## SnZn2GeAs4 [Pc], 2 + 2 superlattice
PET-OMAD-S (machine-learned potential) results
remark: doubtful: a label or description may not fit the structure that was computed
bulk modulus K: 61 GPa

## IrGe (iridium germanide) [P63/mmc]
WC results
DOS near EF (about ±0.4 eV): 0.361 states/eV per atom
maximum zone-centre vibrational frequency of the computational cell: 218.6 cm⁻¹

## Heusler Co2MnGe
WC results
DOS near EF (about ±0.4 eV): 0.400 states/eV per atom
spin polarization near the Fermi level: 65.25 %
largest atomic spin magnetic moment: 2.913 μB
magnetocrystalline anisotropy energy E_MCA (positive favors an easy axis): 0.000 meV per atom
magnetocrystalline anisotropy energy per unit volume (positive values favor an easy axis): 0.000 MJ/m³
element-resolved orbital moment for the most magnetic element: 0.028 μB
expt.: ordered moment = 3.61 μB (for Mn, spin moment, neutron scattering)

## Ir2Rh4Al3Ga3 intermetallic [Pmmm], 1 + 1 superlattice
GGA-PBEsol results
heat of formation: -0.82 eV per atom

## UCo2Pt2Sn intermetallic [P-4m2], 2 + 2 superlattice
GGA-PBEsol results
remark: doubtful
net magnetization: 0.07 Bohr magnetons per atom

## Al2SeSCl2 [Pm]
PBEsol+D3 results
hole eff. mass (directional harmonic avg.): 0.974 m_e
50th-percentile optical transition energy: 7.205 eV

## Cu2Y2Sr2SeSTe4 [Amm2]
HSE results
computed energy band gap: 1.35 eV

## Cu2AuNiPt2Fe2 [P-4m2], 2 + 2 superlattice
PBEsol+SOC results
DOS near EF (about ±0.4 eV): 0.692 states/eV per atom
largest atomic spin magnetic moment: 3.092 μB
maximum absolute m_orb over all atomic sites: 0.077 μB

## TiMgGa [P63/mmc]
HSE results
bulk modulus K: 93 GPa

## YNi2Ge2 (yttrium nickel germanide) [P4/nmm]
GGA-PBEsol results
DOS near EF (about ±0.4 eV): 0.551 states/eV per atom

## B11 AgTi
r²SCAN-L results
remark: doubtful: it includes the strain energy of another functional's geometry
heat of formation: -0.04 eV per atom
expt.: formation enthalpy = -3.199 kJ/mol, or -0.01658 eV/atom (powder, direct synthesis calorimetry)

## NbIn intermetallic [R-3m]
r²SCAN+SOC results
remark: doubtful: it includes the strain energy of another functional's geometry
heat of formation: 0.20 eV per atom

## galena (PbS) [Fm-3m]
optB86b-vdW results
polycrystalline P-wave velocity: 3.694 km/s
polycrystalline transverse sound velocity: 2.074 km/s
Debye temperature from elastic constants: 231.2 K
expt.: longitudinal speed of sound = 3450 m/s (300 K, ultrasonic pulse-echo), transverse speed of sound = 1910 m/s (NaCl type), Debye temperature = 227 K (200 K, calorimetric)

## TiZrSSe3 [Pm]
rev-vdW-DF2 results
V/N: 22.7 Å³ per atom

## Co2Ni3Pt3Al4 intermetallic [Pm], 1 + 1 superlattice
PET-OMat-S (machine-learned potential) results
bulk modulus K: 168 GPa

## Mo4IrRhCo2 intermetallic [P4/nmm], 2 + 2 superlattice
r²SCAN+rVV10 results
V/N: 13.6 Å³ per atom

## CuAl4 intermetallic [C2/m]
GGA-PBEsol results
V/N: 15.1 Å³ per atom

## Pd4Au intermetallic [Immm]
PBEsol+DMFT results
maximum dynamically screened moment of a d shell in the paramagnetic state: 0.128 μB
largest instantaneous d-shell moment m_inst: 0.714 μB
effective mass enhancement: 1.228

## strontium astatide (SrAt2) [P-3m1]
rev-vdW-DF2 results
heat of formation: -1.69 eV per atom

## Fe4PtNi [P6/mmm]
GGA-PBEsol results
net magnetization: 1.38 Bohr magnetons per atom

## HfTaCr4 [F-43m]
HSE results
heat of formation: 0.62 eV per atom

## SnPb2MgSe2S2 [Cm], 1 + 1 superlattice
HSE12 results
computed energy band gap: 0.96 eV

## MoCr5 intermetallic [Cmmm]
GGA-PBEsol results
V/N: 11.9 Å³ per atom

## Ti4ZnRh intermetallic [P4/mmm], 1 + 1 superlattice
SCAN results
DOS near EF (about ±0.4 eV): 0.639 states/eV per atom

## U2BiSbTe2 [P-4m2], 1 + 1 superlattice
GGA-PBEsol results
DOS near EF (about ±0.4 eV): 2.177 states/eV per atom
spin polarization near the Fermi level: 86.77 %
largest atomic spin magnetic moment: 2.381 μB

## CaAg2 intermetallic [P6/mmm]
r²SCAN results
computed energy band gap: 0.00 eV

## ZrIr2Si (zirconium iridium silicide) [Cmcm]
r²SCAN results
heat of formation: -1.02 eV per atom

## Ti6InSn intermetallic [Pmm2], 1 + 1 superlattice
GGA-PBEsol results
heat of formation: -0.26 eV per atom

## Zr3Pt2Ni intermetallic [P21/m]
HSE results
heat of formation: -0.98 eV per atom

## InBiAsP [P3m1], 3 + 3 superlattice
r²SCAN results
DOS near EF (about ±0.4 eV): 0.380 states/eV per atom

## BaSr3In4As4 (barium strontium indium arsenide) [I4mm]
GGA-PBEsol results
DOS near EF (about ±0.4 eV): 0.346 states/eV per atom

## Pt2CuAl3 [Cmmm]
PET-OMat-S (machine-learned potential) results
Debye temperature from elastic constants: 284.1 K